Calculated properties

- AgCoPdSn (Pm): PBEsol DOS near E_F (about ±0.2 eV) 0.886 states/eV per atom, spin polarization near the Fermi level -54.62 %, max. atomic spin moment m_s 1.326 μB
- WC-type TaN: CHGNet 0.3.0 (machine-learned potential) cell volume per atom 10.9 Å3/atom; vs observed: volume = 10.78 Å³/atom (diffraction)
- TaNb₅CN₅ (P3m1): PET-OMAD-S (machine-learned potential) lowest zone-center optical phonon frequency (negative if imaginary) 80.24 1/cm
- Ni₃In₂Bi₂ (C2/m), (100) in-plane biaxial strain of +1.5%: optB88-vdW calculated band-gap energy 0.00 eV
- CsKMoF₆ (F-43m), +2.4% strain along the [111] axis, no transverse cell relaxation: LDA ⟨d_NN⟩ 2.179 Å, shortest F nearest-neighbour distance 1.944 Å, maximum first-shell bond length around fluorine 1.945 Å
- Cd3ZnSe4 (Cmmm): PBEsol cell parameter a 7.903 Å, b-axis lattice constant 11.11 Å, cell length c 3.950 Å, mass density 6.878 g/cm^3, ⟨d_NN⟩ 2.651 Å
- InBPAs (Pmm2): PBEsol bulk modulus B 90 GPa
- Co2NiCu3 (P-3m1): EAM (force field) (remark: without LO-TO splitting) highest phonon wavenumber at q = 0 (without LO–TO splitting) 306 1/cm
- Al₆As₅Sb (P3m1), (0001) in-plane biaxial strain of +0.5%: PET-MAD-S 1.6 (machine-learned potential) cell volume per atom 24.1 Å3/atom
- ScAlO₃ (R-3c), 15 GPa: AM05 (remark: doubtful: the differences between the cells may be largely numerical noise or rounding) m_e* 2.04 m0
- BaFe₉P₅ (P6₃/mmc): PBE cell volume per atom 13.2 Å3/atom
- Al₂NP (R3m), (0001) in-plane biaxial strain of +2%: LDA cell volume per atom 15.1 Å3/atom
- Sn5STe4 (I4/mmm), -1.5% uniaxial strain along [001]: PBE mean strain normal to the load axis 0.097 %
- BiSbO4 (Cmmm): PBE hole effective mass m_h* harmonically averaged over directions 0.712 m0
- NiAs-type TiAs: PBE cell volume per atom 17.8 Å3/atom
- Al₁₂As₉SbP₂ (Pm), (010) in-plane biaxial strain of -1.2%: CHGNet 0.3.0 (machine-learned potential) cell volume per atom 23.2 Å3/atom
- SnReS₄ (P-6m2): PW91 DOS near E_F (about ±0.2 eV) 0.376 states/eV per atom
- Mg₂RuO₄ (Cmce): SevenNet-0 (machine-learned potential) cell volume per atom 11.5 Å3/atom
- zinc-blende CdTe (F-43m), +0.5% strain applied along the [111] axis: PET-OMAD-S+D3(BJ) (machine-learned potential) elastic strain energy 0.123 meV atom⁻¹, axial stress under uniaxial loading (tensile positive) 0.234 GPa
- Li₂PbO₂ (C2/c): SevenNet-0 (machine-learned potential) cell volume per atom 15.1 Å3/atom
- Mo2N (R-3m), +1.12% shear strain between [0001] and [1-100]: PBEsol DOS near E_F (about ±0.2 eV) 0.561 states/eV per atom, mean Fermi velocity ⟨v_F⟩ 4.157 10⁵ m/s, elastic strain energy 0.519 meV atom⁻¹, shear stress 1.316 GPa
- ThBiSe (P4/nmm): r2SCAN DOS near E_F (about ±0.2 eV) 0.418 states/eV per atom
- Ni₅Au₃ (I4/mmm): LDA total magnetic moment per atom 0.25 Bohr magnetons per atom
- ordered ZnS₀.₅Se₀.₂₅Te₀.₂₅ (P3m1): PET-OMat-S (machine-learned potential) cell volume per atom 23.3 Å3/atom
- Zr₃C (R-3c): PBE heat of formation -0.45 eV/atom
- AlCo₃ (P-6m2), fixed FeCo₃ cell: PBE ⟨d_NN⟩ 2.477 Å, mean bond length between the Al site and its 12 nearest neighbours 2.519 Å
- ordered In₀.₈₇₅Ga₀.₁₂₅P₀.₁₂₅Sb₀.₈₇₅ (Cm): PBE (remark: doubtful: it includes the strain energy of another functional's geometry) heat of formation -0.10 eV/atom
- ZnSiN₂ (P3m1), +1.6% strain applied along the [1-100] axis: PET-OMAD-S (machine-learned potential) elastic strain energy 2.118 meV atom⁻¹, axial stress under uniaxial loading (tensile positive) 4.110 GPa
- Ni₁₅Al₄Ge (P4/mmm): PBEsol cell parameter a 3.521 Å, cell length c 17.61 Å, mass density 8.073 g/cm^3, ⟨d_NN⟩ 2.487 Å, shortest Al nearest-neighbour distance 2.485 Å, maximum first-shell bond length around aluminum 2.499 Å
- ordered MoS₁.₅Te₀.₅ (P3m1): HSE06@PBE calculated band-gap energy 0.87 eV
- TiVGe2 (Pmmm): PBEsol DOS near E_F (about ±0.2 eV) 0.712 states/eV per atom, mean Fermi velocity ⟨v_F⟩ 3.744 10⁵ m/s, G_H 61.83 GPa, E_VRH 162.2 GPa, Poisson's ratio from the Hill-averaged bulk and shear moduli 0.312, isotropic aggregate V_P 5.731 km s⁻¹
- Co₃Ir (Pmm2): SevenNet-0 (machine-learned potential) heat of formation 0.04 eV/atom